Computed values

Bi$_{2}$TeSe$_{2}$ in Pnma, #62 | a Pourbaix diagram (r²SCAN+rVV10, with tabulated energies of ions and oxides) | largest share of its atoms other than O and H that dissolve or leave as gas at pH 1 from −0.7 to 0.7 V 100 % | volume of the solids with oxygen that it turns into where it is least stable at pH 1 from −0.7 to 0.7 V, over its own 0.0 | largest driving force to decompose in water at pH 1 from −0.7 to 0.7 V 0.61 eV per atom
HgIn$_{2}$Se$_{4}$ (mercury indium selenide) in P3m1, #156 | a Pourbaix diagram (r²SCAN+rVV10, with tabulated energies of ions and oxides) | largest share of its atoms other than O and H that dissolve or leave as gas at pH 1 from −0.7 to 0.7 V 86 % | volume of the solids with oxygen that it turns into where it is least stable at pH 1 from −0.7 to 0.7 V, over its own 0.0 | largest driving force to decompose in water at pH 1 from −0.7 to 0.7 V 0.66 eV per atom
TlHg$_{2}$GaSe$_{4}$ in I222, #23 | a Pourbaix diagram (r²SCAN, with tabulated energies of ions and oxides) | largest share of its atoms other than O and H that dissolve or leave as gas at pH 1 from −0.7 to 0.7 V 75 % | volume of the solids with oxygen that it turns into where it is least stable at pH 1 from −0.7 to 0.7 V, over its own 0.0 | largest driving force to decompose in water at pH 1 from −0.7 to 0.7 V 0.39 eV per atom
Bi$_{2}$O$_{2}$Te (bismuth oxytelluride) in I4/mmm, #139 | a Pourbaix diagram (r²SCAN, with tabulated energies of ions and oxides) | largest share of its atoms other than O and H that dissolve or leave as gas at pH 1 from −0.7 to 0.7 V 100 % | volume of the solids with oxygen that it turns into where it is least stable at pH 1 from −0.7 to 0.7 V, over its own 0.0 | largest driving force to decompose in water at pH 1 from −0.7 to 0.7 V 0.99 eV per atom